Calculated properties

Task: estimate the MACE-MPA-0 (machine-learned potential) result for SnGe4Si in Imm2 (at 3 GPa) (remark: without LO-TO splitting).
Answer: maximum zone-center phonon frequency (no LO-TO splitting) 351 cm^-1

Q: What does HLE16 give for ordered AgI$_{0.25}$Cl$_{0.75}$ in Pm-3m?
A: The calculated bandgap is 3.0 eV.

Q: What does PBEsol give for Hg4SSe2Te in I-42m?
A: The shear modulus (VRH average) is 14.45 GPa, the Hill Young's modulus E$_{H}$ is 39.58 GPa, the C11 is 61.29 GPa, the C12 is 45.45 GPa, the C13 is 45.58 GPa and the C33 is 60.79 GPa.

Task: estimate the LDA result for Al$_{2}$AuBaGe in I4mm.
Answer: average DOS within approximately ±0.2 eV of the Fermi level 0.306 states/eV per atom

Task: estimate the PBEsol+DMFT result for Mo3Zn in Pm-3n.
Answer: largest screened d-shell local moment in the paramagnetic phase 0.099 μ_B, maximum instantaneous local moment of a d shell 1.764 μ_B and quasiparticle mass enhancement 1.117

Q: What does PBEsol give for V2NbC2 in C2/c?
A: The ρ(300 K) is 23 uOhm cm.

Task: estimate the GAM result for IrHf$_{2}$ in I4/mcm.
Answer: volume 20 Å³/atom

Task: estimate the HSE06 result for Ba2Ag2SeTeF2 in P4mm.
Answer: unit-cell edge length a 4.451 Å, c-axis length 9.672 Å, ρ 6.369 g cm⁻³, average nearest-neighbor distance ⟨d$_{NN}$⟩ 2.739 Å, minimum first-shell distance around Ba 2.651 Å and maximum distance from Ba to its first-shell neighbors 2.681 Å

Task: estimate the MACE-MPA-0 (machine-learned potential) result for Rb$_{3}$ClBr$_{2}$ in P-3m1.
Answer: lowest optical phonon frequency at Γ (imaginary shown as negative) 43.05 cm^-1

Task: estimate the HSE06 result for NiCs$_{2}$F$_{5}$ in P4/mmm.
Answer: ρ 4.058 g cm⁻³, average nearest-neighbor distance ⟨d$_{NN}$⟩ 2.165 Å, unit-cell edge length a 6.450 Å, c-axis length 4.126 Å and average of the 4 shortest interatomic distances from the Ni site 1.807 Å

Task: estimate the PET-OMat-S (machine-learned potential) result for Sr$_{2}$Ag$_{3}$NaS$_{4}$ in Cm.
Answer: Θ$_{D}$ (elastic) 261.0 K

Task: estimate the PBEsol result for Sc2CoIn in P4/mmm (-0.5% biaxial strain in the (100) plane) (remark: without LO-TO splitting).
Answer: maximum zone-center phonon frequency (no LO-TO splitting) 261 cm^-1

Task: estimate the PET-OMat-S (machine-learned potential) result for BiAg$_{2}$NaBrCl$_{5}$ in P1.
Answer: v$_{t}$ (polycrystal) 1.129 km s⁻¹ and Θ$_{D}$ (elastic) 124.7 K

Task: estimate the HSE06 result for SnNbTiC in P6$_{3}$mc.
Answer: average DOS within approximately ±0.2 eV of the Fermi level 0.439 states/eV per atom

Q: What does HSE06 give for AgLa2Y in P4/mmm?
A: The volume is 32 Å³/atom.

Task: estimate the HISS result for In$_{3}$Te$_{4}$ in R-3m (-0.5% biaxial strain in the (0001) plane).
Answer: calculated bandgap 0.0 eV

Task: estimate the PBEsol result for Ca6ZrSe8 in Fm-3m (+2.4% biaxial strain in the (111) plane) (remark: without LO-TO splitting).
Answer: maximum zone-center phonon frequency (no LO-TO splitting) 253 cm^-1

Q: What does HISS+SOC give for RhBa$_{2}$ in P-3m1?
A: The average DOS within approximately ±0.2 eV of the Fermi level is 0.596 states/eV per atom and the mean Fermi velocity ⟨v$_{F}$⟩ is 4.888 10⁵ m/s.

Q: What does r2SCAN give for ordered InP$_{0.5}$As$_{0.5}$ in I-42d?
A: The E$_{form}$ is -0.4 eV per atom.

Q: What does PBEsol give for GaCd$_{2}$AgTe$_{4}$ in Pmn2$_{1}$?
A: The electron band mass is 0.05 m_e.

Q: What does PBEsol give for ordered Na$_{0.4}$K$_{0.6}$Br in C2/m?
A: The electron band mass is 0.35 m_e.

Task: estimate the rVV10 result for 3R-GaSe (+1.6% uniaxial strain along [11-20], other dimensions held).
Answer: calculated minimum direct band gap 0.170 eV
In experiments on unstrained GaSe (R3m), the band gap is 2.1 eV (Photoluminescence).

Q: What does r2SCAN+D3(BJ) give for ordered Mg$_{0.5}$Cd$_{0.25}$Zn$_{0.25}$O in I-42m (+2.4% biaxial strain in the (001) plane, other dimensions held)?
A: The calculated minimum direct band gap is 1.840 eV.

Task: estimate the PBEsol result for Ag6Si in C2/m.
Answer: E$_{form}$ 0.1 eV per atom